crystal; symmetry; system; theory; calculated smallest valence-to-conduction band gap at the same k-point [eV]; experimental value
(11-20) AlGaO3 surface; R-3; 7.4 Å film; DFT-PBE; 2.203; AlGaO3 (alloy, R-3c): band gap 6.45 eV (film, XPS energy-loss onset)
Cs2GeCl6; Fm-3m; (111) surface, 11.4 Å film; HSE06@PBE; 3.580; -